When PdAuBi8 in #21 is calculated with PBEsol, the volume per atom is 28 Å3/atom. We ran PBEsol on Ba2SnTiO6 in #225 (uniaxial [110] strain of -3%) and found that its volume per atom is 13 Å3/atom. We ran PBEsol on D022 NbPd3 in #139 ((100) in-plane biaxial strain of -2.4%) and found that its volume per atom is 15 Å3/atom. When unstrained NbPd3 (I4/mmm) is measured, the volume is 15.01 Å³/atom (diffraction). We ran PBEsol on Pb2GaVO6 in #123 (under 4 GPa pressure) and found that its volume per atom is 12 Å3/atom.